Simulation summary

Formula & Symmetry & System & expt. & Method & Result \\
\hline
(11$\bar{2}$8)-oriented CaPo surface & P6$_3$/mmc, #194 & - & - & r2SCAN+rVV10 & surface energy γ 0.60 J/m² \\
Y$_2$NiRh & Fm$\bar{3}$m, #225 & spin-orbit: if heavy & - & DFT-r2SCAN & phonon-limited resistivity at room temperature along the most conductive direction (r2SCAN, with any spin-orbit correction) 7.84 uOhm cm; r2SCAN electrical resistivity anisotropy ratio (max/min, including any SOC correction) 1.00; ρ$_{ph}$(77 K) from Ziman's formula (r2SCAN, with any SOC correction) 1.54 uOhm cm; temperature coefficient of the phonon-limited resistivity at room temperature (r2SCAN, with any spin-orbit correction) 0.347 % per K; τ$_{Drude}$ (300 K, r2SCAN, SOC-corrected where applicable) 19.3 fs; r²SCAN intraband plasma frequency with spin-orbit coupling correction, if any 5.69 eV \\
LiGaSb4 & F222 & - & - & r2SCAN+rVV10 & cell volume per atom 28.6 A^3/atom \\
Mg2Mn3F10 & C2/m & temperature: 300 & - & Boltzmann equation in PET-OMat, on a structure that the potential relaxed and DFT didn't & average phonon thermal conductivity at room temperature from Boltzmann transport with an ML potential 5.70 W/m-K; lattice thermal conductivity (LTC) along the highest-LTC direction, MLFF-based BTE, 300 K 8.51 W/m-K; smallest principal value of the MLIP-based BTE lattice thermal conductivity tensor at room temperature 3.81 W/m-K; anisotropy factor κ$_{lat}$(max)/κ$_{lat}$(min) at room temperature from the BTE with MLIP force constants 2.23; MLIP-BTE average κ$_{lat}$ at room temperature with no isotope scattering 5.71 W/m-K; average phonon linewidth-to-frequency ratio at room temperature from the Boltzmann transport equation with a machine-learned interatomic potential 2.52 % \\
(010)-oriented ordered Sb$_2$Te$_{0.5}$Se$_{2.5}$ surface & P2$_1$, #4 & - & - & r2SCAN+rVV10 & surface energy γ 0.20 J/m² \\
TaIrAl & Cmcm & (110) surface & - & DFT-r2SCAN & surface energy γ 2.27 J/m² \\
TbBiV$_2$W$_2$O$_{12}$ & Pc, #7 & - & - & r2SCAN+U & bulk modulus K 148 GPa \\
Mn2HF3 & C222 & - & - & r2SCAN+U & largest local moment 4.21 μ_B; μ$_{0M}$ 0.00 T; energy advantage of parallel spin alignment over the best alternative arrangement -22 meV per magnetic atom \\
MnSiN$_2$ & Pmc2$_1$, #26 & - & MnSiN2 (Pna21): volume 10.89 Å³/atom (diffraction) & DFT-r2SCAN & cell volume per atom 10.6 A^3/atom \\
cubic Sb$_2$O$_3$ & - & - & Sb2O3 (orthorhombic, Pccn): optical gap 3.3 eV & DFT-HSE06 & calculated smallest direct gap 4.35 eV \\
r-BS & R-3m & - & optical gap 3.1 eV (rhombohedral (r-BS), powder, absorption onset at 400 nm, p-type, UV-vis absorption) & rev-vdW-DF2 & calculated energy gap 1.98 eV \\
Nd2Cd6O9 & P-31m & - & - & r2SCAN with the gap of HSE06, with independent particles & film extinction coefficient at 193 nm 0.51; film n at 193 nm 2.15 \\